formula  space group  case  method  remark  result  lab value
trigonal Ga3InN3As  P3m1  uniaxial strain ε = +1.2% along [0001]  PET-OMAD-S (machine-learned potential)  -  E_strained − E_unstrained 1.379 meV atom⁻¹; stress along the uniaxial loading direction (positive for tension) 2.379 GPa  -
trigonal Al3In3N2Sb4  P3m1  -  PET-MAD-S 1.6 (machine-learned potential)  -  elastic modulus C44 21.00 GPa; ν_VRH 0.335; polycrystalline longitudinal sound velocity 4.115 km/s; S-wave velocity of the polycrystalline material 2.049 km/s; θ_D from the mean sound velocity 234.0 K  -
tetragonal ZnMnF4  I41/a  -  PET-OMat-S (machine-learned potential)  not the ground state  elastic modulus C11 131.3 GPa; elastic modulus C12 79.26 GPa; elastic modulus C13 43.95 GPa; elastic modulus C33 90.71 GPa; elastic modulus C44 7.69 GPa  -
monoclinic Al3Ga2InP6  Pm  -  LDA  doubtful  conduction-band effective mass 0.40 m_0  -
ReWS4  -  2D form  MS2  -  theoretical bandgap 0.0 eV  -
GeSi2O6  C222  +1% uniaxial strain along [001], other dimensions held  r²SCAN  -  E_strained − E_unstrained 0.603 meV atom⁻¹; stress along the uniaxial loading direction (positive for tension) 1.797 GPa  -
2H graphite (carbon)  -  (0001) in-plane biaxial strain of +1%, no out-of-plane cell relaxation  GFN1-xTB (tight binding)  without LO-TO splitting  highest Γ-point phonon frequency 1443 cm^-1  unstrained C (graphite, P63/mmc): highest zone-centre phonon 1588 cm⁻¹ (E1u infrared-active mode, infrared spectroscopy)
BaGdSi4  Immm  -  SevenNet-0 (machine-learned potential)  doubtful: it relaxed to a cell whose proportions differ from the given one's by over 8%  E_f -0.4 eV per atom  -
hexagonal Ge3Si3N8  P-6  +0.75% isotropic strain within the (0001) plane  HSE06@PBE  -  theoretical minimum vertical band gap 4.328 eV  -
LiBiBr4  R-3m  -  PET-MAD-S 1.6+D3(BJ) (machine-learned potential)  -  E_f -1.0 eV per atom  -
orthorhombic copper zinc tin selenide  Amm2  -  PBE+D3  doubtful: it includes the strain energy of another functional's geometry  energy relative to the I-42m ordering 31.62 meV atom⁻¹  -
orthorhombic SnSi  Pmma  -2% isotropic strain within the (010) plane  PBEsol  -  cell parameter a 4.163 angstrom; b-axis length 4.248 angstrom; c-axis length 11.81 angstrom; D_calc 4.670 g/cc; mean distance to the closest neighbouring atom 2.534 angstrom; min. Si–1NN distance 2.412 angstrom  -
monoclinic Ir2GeSi  P21  -  r²SCAN  doubtful  density of states within about 0.2 eV of the Fermi energy 0.108 states/eV per atom  -
orthorhombic rubidium graphite  Fddd  under 4 GPa  LAK  doubtful  density of states within about 0.4 eV of the Fermi energy 0.164 states/eV per atom  -
tetragonal Ti2CN  P4/mmm  +1.6% uniaxial deformation along [100], cell otherwise fixed  PBEsol  -  mean distance to the closest neighbouring atom 2.124 angstrom; min. Ti–1NN distance 2.124 angstrom; longest Ti bond length in the first coordination shell 2.141 angstrom  -
orthorhombic Ga4AsSb3  Amm2  -  PBEsol  -  cell volume per atom 27 Å3/atom  -
monoclinic Mo2W2BP  P21  -  PET-MAD-S 1.6 (machine-learned potential)  -  lowest zone-centre optic mode frequency (negative when imaginary) 97.64 cm^-1  -
germanium(II) sulfide  -  2D form, +2% equibiaxial in-plane strain  rVV10  -  valence band maximum below the vacuum level 5.3 eV  -
wurtzite magnesium monoxide  -  uniaxial strain ε = +1.6% along [0001]  rigid-ion Morse (force field)  without LO-TO splitting  highest Γ-point phonon frequency 612 cm^-1  unstrained MgO (rocksalt, Fm-3m): highest zone-centre phonon 401 cm⁻¹ (powder, IR absorption)
rhombohedral NiCoRu2Si8  R3m  -  PET-OMat-S (machine-learned potential)  -  lowest zone-centre optic mode frequency (negative when imaginary) 64.19 cm^-1  -
PtSnSe4  -  2D form  PET-MAD-S 1.6 (machine-learned potential)  without LO-TO splitting  highest Γ-point phonon frequency 222 cm^-1  -
β-zirconium chloronitride  -  under 1.5 GPa  PBE+D3(BJ)  -  cell volume per atom 17 Å3/atom  ZrNCl (R-3m) at ambient pressure: volume 17.29 Å³/atom (diffraction)
cubic TiSnBa2O6  Fm-3m  -1% isotropic strain within the (001) plane  rigid-ion Morse (force field)  -  E_strained − E_unstrained 2.093 meV atom⁻¹; mean in-plane stress σ_∥ (positive = tensile) -2.551 GPa  -
β-NiZn  Pm-3m  -  PBE  without LO-TO splitting  highest Γ-point phonon frequency 243 cm^-1  -
BiFe2SbO6  Cm  +1% biaxial strain in the (100) plane  PW91  doubtful  density of states within about 0.2 eV of the Fermi energy 0.099 states/eV per atom; spin polarization near E_F -10.51 %  -
hexagonal MoWS2Te2  P-6m2  -  rev-vdW-DF2  -  cell volume per atom 22 Å3/atom  -
trigonal GeBi3SbTe7  P3m1  -  optB88-vdW  -  cell volume per atom 34 Å3/atom  -
Na2MnP2O8  P4bm  -  r²SCAN  -  total magnetic moment per atom 0.2 μB/atom  -
rhombohedral OsTaLi2O6  R3  -  MACE-MPA-0 (machine-learned potential)  -  lowest zone-centre optic mode frequency (negative when imaginary) 144.3 cm^-1  -
Rb2Cu3S4  Fmmm  -  WC  -  E_f -0.5 eV per atom  -
monoclinic Ge3Si13  Cm  +2% uniaxial deformation along [100], cell otherwise fixed  SevenNet-0 (machine-learned potential)  -  E_strained − E_unstrained 3.616 meV atom⁻¹; stress along the uniaxial loading direction (positive for tension) 2.721 GPa  -
Cd2NbC2  Imm2  -  PBEsol  -  D_calc 6.104 g/cc; mean distance to the closest neighbouring atom 2.181 angstrom; cell parameter a 3.175 angstrom; b-axis length 8.576 angstrom; c-axis length 6.828 angstrom; mean distance between the niobium site and the 4 closest atoms 2.126 angstrom  -